1. CaAl2Sb2 [R-3m]: HSE calculated band gap 0.32 eV
2. monoclinic Ba₂HgO₂Br₂ [C2/m, monoclinic], +2.4% uniaxial strain along [001], other dimensions held: MN15-L calculated band gap 4.06 eV
3. monoclinic Sc₄NbTe₄ [C2/m, monoclinic], on the lattice of Sc4SbTe4: vdW-DF-cx calculated band gap 0.00 eV
4. rhombohedral In₄Al₃As₂Sb₅ [R3m, rhombohedral], +3% uniaxial strain along [0001], other dimensions held: HISS calculated band gap 0.31 eV
5. tetragonal Sc₂RuNi [P4/mmm, tetragonal], at 10 GPa: HSE calculated band gap 0.00 eV
6. orthorhombic Ta₂WTi₃ [Amm2, orthorhombic], on the lattice of Ta2WMo3: HSE calculated band gap 0.00 eV
7. TiNiIn [P63/mmc]: PBEsol+SOC calculated band gap 0.00 eV
8. chalcopyrite CuGaSe₂ [I4̄2d, tetragonal]: HSE calculated band gap 1.36 eV; vs lab value: band gap 1.63 eV (chalcopyrite, 298 K)
9. hexagonal TiWGe [P6̄2m, hexagonal]: PBEsol+DMFT calculated band gap 0.00 eV
10. GePtS2Se2 [Imm2]: evGW@r2SCAN calculated band gap 1.28 eV
11. orthorhombic Sr₂AlAu [Amm2, orthorhombic]: HSEsol calculated band gap 0.00 eV
12. cubic NbSn [P2₁3, cubic]: HSE calculated band gap 0.00 eV
13. hexagonal WTi₅C₆ [P6̄m2, hexagonal], on the lattice of WMo5C6: HSE calculated band gap 0.00 eV
14. rhombohedral CdAlSbSe [R3m, rhombohedral]: r²SCAN calculated band gap 0.90 eV
15. tetragonal ordered In₀.₇₅Ga₀.₂₅As [P4̄m2, tetragonal], -0.75% biaxial strain in the (110) plane: r²SCAN calculated band gap 0.18 eV; vs lab value: unstrained In0.75Ga0.25As (alloy, F-43m): band gap 0.57 eV (12 K, band-to-band photoluminescence peak)
16. scheelite-type YAsO₄ [I4₁/a, tetragonal]: GGA-PBEsol calculated band gap 3.77 eV